According to PET-MAD-S 1.6 (machine-learned potential), GaGeP (P3m1, trigonal) has a lowest Γ-point phonon frequency excluding acoustic modes (imaginary reported as negative) of 62.33 1/cm.
According to HISS, LuCu2O4 (I41/a) has a magnetic moment of 0.1 μ_B/atom.
At the optB88-vdW level, AuF2 (gold difluoride) (Cmce, orthorhombic) (uniaxial [001] strain of +2%) shows a volume per atom of 16 Å3/atom.
At the CHGNet 0.3.0 (machine-learned potential) level, MgSe (P42/mnm) (+1.6% biaxial strain in the (100) plane) shows a total energy per atom referenced to zero strain of -1.498 meV atom⁻¹ and a half-trace of the in-plane stress tensor (compression negative) of 0.723 GPa.
At the MACE-MPA-0 (machine-learned potential) level, LiLu2TaO6 (P2_1/c, monoclinic) shows a lowest Γ-point phonon frequency excluding acoustic modes (imaginary reported as negative) of 49.35 1/cm.
According to r2SCAN meta-GGA, alpha-magnesium sulphate (under 5 GPa) has a volume per atom of 10 Å3/atom. Experimentally, MgSO4 (Cmcm) at ambient pressure has a volume of 11.03 Å³/atom (300 K, diffraction).
According to DFT-LDA, HfWSe2Te2 (P-6m2, hexagonal) (at the lattice parameters of VWSe2Te2) has a calculated VBM–CBM gap of 0.0 eV.
According to HISS, AuAg (R-3m) has a calculated VBM–CBM gap of 0.0 eV.